DFT results

LC-ωPBE predicts that NbScSr2O6 [R-3] (remark: without LO-TO splitting) has a highest Γ-point phonon frequency of 862 1/cm.

PBEsol predicts that CsKS [F-43m] has an average volume per atom of 38 Å³/atom.

HISS+SOC predicts that In4N2PSb [Cm] has an average DOS within approximately ±0.2 eV of the Fermi level of 0.114 states/eV per atom.

PBEsol gives Zn2Cd2MgS5 [Imm2] (+1% equibiaxial strain in (001)) an E(ε) − E(0) of 0.852 meV/atom and a mean in-plane stress σ∥ (positive = tensile) of 0.616 GPa.

LDA predicts that Nb2Li2Se3Te [P3m1] has a bulk elastic modulus of 72 GPa.

rSCAN gives WC-type molybdenum mononitride [P-6m2] a calculated band gap Eg of 0.0 eV. As measured, MoN (P63mc) has a band gap of 0 eV (a metal, no gap).

PBEsol gives ZnCd3MgTe5 [R3m] an average volume per atom of 33 Å³/atom.

r2SCAN+rVV10 predicts that Ca2BaI6 [R-3m] has a lowest ω_opt(Γ) (< 0 if imaginary) of 14.57 1/cm.

r²SCAN gives Ir10ReMn [C2/m] an average bond length from Mn to its 12 closest atoms of 2.706 angstrom and an average bond length from Re to its 12 closest atoms of 2.701 angstrom.

HSE06 gives Ir4Ti [I4/m] a calculated band gap Eg of 0.0 eV.

r²SCAN predicts that ZnLiSbO4 [I-4] has an average volume per atom of 14 Å³/atom.

HSE06+D3(BJ) gives Ga2S2BrI [Pmm2] a calculated band gap Eg of 1.6 eV.